compound; symmetry; theory; bulk elastic modulus [GPa]; lab value
cubic Rh2MgSi; Fm-3m; r2SCAN+rVV10; 206; -
monoclinic Bi4LiS7; C2/m; r2SCAN+rVV10; 44; -
trigonal YBa26O26N; P-3m1; DFT (r2SCAN); 73; -
cubic Sb4SiSe4S4; F-43m; r2SCAN+U; 40; -
cubic SnMg6O8; Fm-3m; DFT (r2SCAN); 139; -
triclinic Ta2Te2O11; P-1; DFT (r2SCAN); 95; -
trigonal In8Zn4Se15S; P3m1; DFT (r2SCAN); 37; -
CsLa3SnTe3; P2/m; r2SCAN+rVV10; 37; -
Pb3Hf2O10; Pca21; DFT (r2SCAN); 151; -
Y3Ni2RhSb3; I-4m2; DFT (r2SCAN); 100; -
orthorhombic ScF3; Pnma; DFT (r2SCAN); 95; ScF3 (Pm-3m): bulk modulus 60 GPa (powder, high-pressure diffraction in silicone oil)
tetragonal Na4SiO4; P-421c; DFT (r2SCAN); 44; -
tetragonal Sn7MoMg8Sb16; P-4; r2SCAN+rVV10; 43; -
RbPt2IrSe6; C2/m; r2SCAN+rVV10; 53; -
orthorhombic Mo2P; Pnma; DFT (r2SCAN); 245; -
orthorhombic ZnFe4C2; Pnma; DFT (r2SCAN); 168; -
orthorhombic PbInPtPd; Cmcm; DFT (PBEsol); 119; -
triclinic Al17CuBa7Se32; P1; DFT (r2SCAN); 30; -
orthorhombic ordered Ba0.5Sr0.5Ge; Pmmn; DFT (r2SCAN); 35; -
tetragonal Ti2Th2La2RbCsO12; P4mm; DFT (r2SCAN); 84; -
tetragonal Co4WGeB2; I4/mcm; DFT (r2SCAN); 183; -
trigonal Mo2NbNaS6; P-3; r2SCAN+rVV10; 60; -
tetragonal Be2NaBO4; I-42m; DFT (r2SCAN); 190; -
orthorhombic Ga7P7H3Cl3; Pmn21; r2SCAN+rVV10; 38; -